DFT results

1. Pb₃Hf₂TiO₉ (space group P4/mmm, tetragonal): r2SCAN heat of formation -2.73 eV/atom
2. InGaS2 (space group P-6m2), +3% uniaxial strain along [0001]: PBE+D3(BJ) (remark: doubtful) ε∞ (isotropic average) 6.466, mean long-wavelength refractive index 2.543
3. Ga₃AlN₃As (space group P3m1, trigonal): PBE (remark: doubtful: it includes the strain energy of another functional's geometry) heat of formation -0.47 eV/atom
4. cubic lanthanum aluminium oxide: r2SCAN+rVV10 heat of formation -3.70 eV/atom [observed: La2Al2O6 (R-3c): formation enthalpy = -3588 kJ/mol, or -3.7185 eV/atom (298 K)]
5. tellurium(II) bromide (space group P4₂/mnm, tetragonal), cell parameters taken from TeI₂: GLLB-SC reciprocal of the direction-averaged inverse hole effective mass 1.988 m_e
6. 33R-carborundum: PET-MAD-S 1.6 (machine-learned potential) heat of formation -0.34 eV/atom [observed: SiC (β, cubic, F-43m): formation enthalpy = -65.3 kJ/mol (298 K)]
7. ordered PbZr₀.₅Ti₀.₅O₃ (space group Pmm2, orthorhombic), (001) in-plane biaxial strain of -1.5%: PBE energy difference ΔE with respect to the unstrained lattice 1.858 meV per atom, mean biaxial stress (tension positive) -1.266 GPa
8. bismuth sulphide (space group R3̄m, rhombohedral), (0001) in-plane biaxial strain of -0.75%: r2SCAN+D3(BJ) a-axis lattice constant 3.983 angstrom, cell parameter along the c axis 28.26 angstrom, mass per unit volume 6.596 g/cc, nearest-neighbor distance averaged over all atoms 2.767 angstrom, shortest Bi nearest-neighbour distance 2.717 angstrom, longest center-to-vertex distance in the Bi coordination polyhedron 2.966 angstrom [observed: unstrained Bi2S3 (bismuthinite, Pnma): density = 6.8 g/cm³ (specific gravity of mineral)]
9. K₃Mn₂VO₈ (space group P3̄m1, trigonal): r2SCAN largest atomic spin magnetic moment 2.350 μ_B
10. Sr₂ZrSnO₆ (space group I4/m, tetragonal): SevenNet-l3i5 (machine-learned potential) heat of formation -2.74 eV/atom
11. ordered W₀.₅Mo₀.₅SeTe (space group P6̄m2, hexagonal): GLLB-SC reciprocal of the direction-averaged inverse hole effective mass 0.841 m_e
12. ordered Ga₁.₅Al₁.₅PN₂ (space group Cm, monoclinic): PBEsol mean distance between the phosphorus site and the 4 closest atoms 2.335 angstrom
13. YGaN₂ (space group I4₁/amd, tetragonal): LDA calculated lowest direct bandgap 1.514 eV
14. rock-salt rubidium chloride: LDA ε∞ (isotropic average) 2.523, mean long-wavelength refractive index 1.588, birefringence n∥ − n⊥ relative to the optic axis 0.000 [observed: electronic permittivity = 2.19, refractive index = 1.465 (at 10000 nm)]
15. LaFe₂ (space group Fd3̄m, cubic), ↑↓↑↓ spin stacking of (001) planes: LDA calculated bandgap energy 0.00 eV
16. VPt3 (space group Pm-3m): revPBE heat of formation -0.44 eV/atom [observed: VPt3 (I4/mmm): formation enthalpy = -110 kJ/mol (direct synthesis calorimetry at 1473 K)]
17. diantimony tritelluride (space group R3̄m, rhombohedral), -1.5% uniaxial deformation along [112̄0]: HSE06 calculated bandgap energy 0.00 eV [observed: unstrained Sb2Te3 (layered quintuple-layer structure, R-3m): band gap = 0.2 eV (scanning tunneling spectroscopy)]
18. Zr₂Mo₅CrN₈ (space group P2/m, monoclinic): PBEsol volume 10.1 Å3/atom
19. copper chromium disulfide (space group P3̄m1, trigonal): PBE largest atomic spin magnetic moment 2.705 μ_B [observed: CuCrS2 (R3m): ordered moment = 2.37 μB (for Cr, by neutron diffraction)]
20. KYCrO4 (space group Pbcm): PBE+U largest atomic spin magnetic moment 2.070 μ_B
21. Ca3VO4 (space group Pm-3m): r2SCAN (remark: doubtful) CBM effective mass 1.73 m_e
22. Mo₂Ga₅ (space group P4/mbm, tetragonal), shear strain of +5.4% between the [100] and [001] directions: SevenNet-0 (machine-learned potential) energy difference ΔE with respect to the unstrained lattice -9.723 meV per atom, shear component of the stress tensor 0.059 GPa
23. SnSi3Ge4 (space group Pmm2), -1.5% biaxial strain in the (001) plane: PBEsol volume 22.4 Å3/atom
24. YTiSi (space group P4/nmm, tetragonal): PBEsol mean density of states in a window of roughly ±0.2 eV centred on EF 1.072 states/eV per atom